According to DFT (PBEsol), magnetite (ferrosoferric oxide) (Fd-3m) (+3% uniaxial strain along [001]) (remark: doubtful; without LO-TO splitting) has a top optical phonon of 621 cm-1. When unstrained Fe3O4 (magnetite (inverse spinel), Fd-3m) is measured, the highest zone-centre phonon is 667 cm⁻¹ (micro-Raman).

According to DFT (PBEsol), Cs2InGaSe4 (C2) has a volume of 34.9 Å³/atom.

At the DFT (r2SCAN) level, L12 MnNi3 (+1% uniaxial strain along [001]) shows a net moment of 1.39 μB/atom. As measured, unstrained MnNi3 (Cu3Au type, Pm-3m) has a saturation moment per atom of 1.1 μB (0 K, ordered).

According to DFT (PBEsol), Ir5Co3 (P4/mmm) has a bulk modulus of 326 GPa.

According to DFT (r2SCAN), BaCu2TiS3Se (P1) (remark: doubtful) has a static permittivity of 12.5.

At the DFT (r2SCAN) level, NaCl2F (P4/mmm) shows a hole mass (harmonic mean over directions) of 1.643 m_e.

At the PET-MAD-S 1.6 (machine-learned potential) level, Ga2SbTeSe3 (Cm) (remark: doubtful: the cell and its end members may not have kept one structure) shows an energy of mixing from Ga2SbSe4 and Ga2SbTe4 in the I4/m structure of 0.171 meV/atom.

According to hybrid DFT (HSE06), CoNi2Ge3 (P4/mmm) has a calculated band gap of 0.00 eV.

At the HSEsol level, Na2MgHgF6 (R3) (+1% uniaxial strain along [1-100]) shows a calculated smallest direct gap of 4.971 eV.

At the vdW-DF2 level, Hf5Si (R32) shows a density of states within about 0.2 eV of the Fermi level of 0.730 states/eV per atom.

At the DFT (r2SCAN) level, NiSi2 (Fm-3m) shows a density of states within about 0.2 eV of the Fermi level of 0.272 states/eV per atom, a mean Fermi velocity of 6.645 10⁵ m/s, a Drude plasma energy (mean over directions) of 5.377 eV and a resistivity times mean free path, ρλ (mean over directions) of 13.76 10⁻¹⁶ Ω m². Experimentally, NiSi2 (Fm-3m) has a plasma energy of 4.6 eV.

According to DFT (r2SCAN), GeSiC (P3m1) (at 3 GPa) has a lattice constant a of 3.318 Å, a lattice constant c of 8.629 Å, a density of 4.550 g/cm³, a mean distance to the nearest neighbour of 1.955 Å, a shortest distance from Ge to its first shell of neighbours of 1.965 Å and a longest distance from Ge to its first shell of neighbours of 2.025 Å.